Calculated properties

formula  space group  system  measured  functional  remark  result
(010)-oriented InGa₄AlN₆ surface  Cm, no. 8  4.9 Å thick  -  r²SCAN+D3(BJ)-ATM  -  γ_surf 2.1 J/m²
MgCdSe₂  P3m1, no. 156  -  -  PBE  -  calculated largest spacing between adjacent energy levels near the Fermi level 1.295 eV; calculated highest occupied to lowest unoccupied eigenvalue gap 1.295 eV
ZrTaN2  P-6m2  Hf substituting for Zr, 1 in 9  -  PET-MAD-S 1.6 (machine-learned potential)  -  substitutional energy 0.1 eV
(101)-oriented θ-Al₂Cu surface  -  9.4 Å thick  -  r2SCAN  -  WF 4.6 eV
WTe₂  -  neutral tungsten antisite on the tellurium site (W_{Te}) in a sheet, simulation box of 36 atoms  -  HSE06  -  calculated largest spacing between adjacent energy levels near the Fermi level 0.640 eV; calculated highest occupied to lowest unoccupied eigenvalue gap 0.379 eV; total magnetization of the cell 2 Bohr magnetons; maximum spin magnetic moment on a single atom 1.080 Bohr magnetons
(11-20)-oriented LiNbO₂ surface  P6₃/mmc, no. 194  5.8 Å thick  -  PBEsol  doubtful: it includes the strain energy of another functional's geometry  γ_surf 2.6 J/m²
RuFeCl₆  R3, no. 146  free-standing 2D crystal, 2 ML  -  rev-vdW-DF2  doubtful  maximum spin magnetic moment on a single atom 3.704 Bohr magnetons
SnGeSiN₄  Pm, no. 6  -  -  PBE  -  calculated largest spacing between adjacent energy levels near the Fermi level 1.498 eV; calculated highest occupied to lowest unoccupied eigenvalue gap 1.498 eV
ZrO₂  Pca2₁, no. 29  -  ZrO2 (phase not stated): formation enthalpy -1097.5 kJ/mol (298 K)  r2SCAN  -  formation energy -3.7 eV/atom
rhombohedral LiNbO₃  R3c, no. 161  -  volume 10.63 Å³/atom (293 K, diffraction)  SevenNet-0 (machine-learned potential)  -  cell volume per atom 11 Å³ per atom
(110)-oriented LiAg₂Cd surface  Fm-3m, no. 225  4.6 Å thick  -  PET-OMat-S (machine-learned potential)  -  γ_surf 0.6 J/m²
Bi4Sb2Te9  -  sheet  -  HSEsol  -  E_vac − E_VBM 5.5 eV
MoSSe  P3m1  Sb substituting for Mo (site 1 of 4), 1 in 12  -  PBE+D3(BJ)  -  a-axis lattice constant 3.240 Å; unit cell dimension c 24.81 Å; average nearest-neighbor distance at the 6-coordinate dopant site 2.705 Å; volume change per atom 1.937 %
(110)-oriented Heusler MnCo₂Si surface  Fm-3m, no. 225  5.8 Å thick  -  LDA  -  total magnetic moment per atom 1.0 Bohr magnetons per atom
HfSi2  C2/c  Ge substituting for Si (next to 4 Hf and 4 Si), 1 in 20  -  r2SCAN  -  DOS near E_F (about ±0.4 eV) 0.229 states/eV per atom
stishovite (SiO₂)  P4₂/mnm, no. 136  substitutional phosphorus on the oxygen site (P_{O}), 1 in every 16 substituted  -  r2SCAN  -  a-axis lattice constant 4.426 Å; unit cell dimension c 2.693 Å; average nearest-neighbor distance at the 3-coordinate dopant site 2.119 Å; volume change per atom 12.34 %
(110)-oriented rocksalt NiO surface  -  5.7 Å thick  NiO (Fm-3m): work function 6.3 eV (photoemission spectroscopy)  LDA  doubtful  WF 5.3 eV
(100)-oriented ZrTi₂O surface  Cmmm, no. 65  7.0 Å thick  -  PBE  -  WF 3.8 eV
(11-20)-oriented CdZnS₂ surface  R3m, no. 160  3.9 Å thick  -  MACE-MPA-0 (machine-learned potential)  -  γ_surf 0.2 J/m²
W2Nb2AsP3  Fmm2  neutral W vacancy, 24-atom cell, from the pure elements  -  r²SCAN+SOC  doubtful: it includes the strain energy of another functional's geometry  defect formation energy 1.2 eV
Zr₂Sn₂S₇Se  Cm, no. 8  -  -  HSE06@PBE  -  calculated largest spacing between adjacent energy levels near the Fermi level 1.103 eV; calculated highest occupied to lowest unoccupied eigenvalue gap 1.103 eV
InBi  P4/nmm, no. 129  substitutional tin on the bismuth site (Sn_{Bi}), 6.25% Sn doping, +0.5% biaxial strain in the (001) plane  -  PBE  -  a-axis lattice constant 4.995 Å; unit cell dimension c 4.964 Å; average nearest-neighbor distance at the 4-coordinate dopant site 3.202 Å; volume change per atom -0.702 %
GaSe  C2/m, no. 12  free-standing 2D crystal, 1 ML  -  LDA  -  orientationally averaged effective hole mass (harmonic average) 0.867 m_e
Bi2GaSbS6  -  sheet  -  RPBE  -  calculated band gap 1.0 eV
ferruccite (NaBF4)  Cmcm  (001) surface, 3.5 Å film  -  PBE+D3(BJ)  doubtful: it includes the strain energy of another functional's geometry  γ_surf 0.2 J/m²
Mg2Zn3O5  Cm  Al substituting for Zn (site 3 of 3), 1 in 9  -  PBEsol  -  a-axis lattice constant 10.73 Å; b-axis lattice constant 3.240 Å; unit cell dimension c 7.875 Å; average nearest-neighbor distance at the 4-coordinate dopant site 1.802 Å; volume change per atom 0.051 %
In₂Ga₃AlN₆  Pm, no. 6  -  -  MACE-MPA-0 (machine-learned potential)  -  cell volume per atom 13 Å³ per atom
Bi₂SSeTe  R3m, no. 160  -  -  PET-OMat-S+D3(BJ) (machine-learned potential)  -  elastic modulus C44 20.17 GPa; Poisson's ratio from the Hill-averaged bulk and shear moduli 0.277
BeZnO2  I-42d  (110) surface, 6.1 Å film  -  PBEsol  -  calculated E_g^dir 2.864 eV
YAl2N3  Cmc21  (110) surface, 15.0 Å film  -  HSE06  -  calculated band gap 3.0 eV
MgCdSSe  P3m1  -  -  revPBE  -  calculated E_g^dir 1.575 eV
MnO  -  (001) thin film, slab thickness of about 11 Å  -  PBEsol  not the ground state  a-axis lattice constant 3.068 Å; average nearest-neighbor distance 2.170 Å; out-of-plane distance between the outermost atoms 8.934 Å